At the PBEsol level, tetragonal WPt2Ni in I4/mmm, no. 139 shows a theoretical Eg of 0.00 eV.

At the vdW-DF2 level, Cs2PdF6 in P-3m1 shows a cell volume per atom of 19.4 Å3/atom. As measured, Cs2PdF6 (Fm-3m) has a volume of 20.25 Å³/atom (diffraction).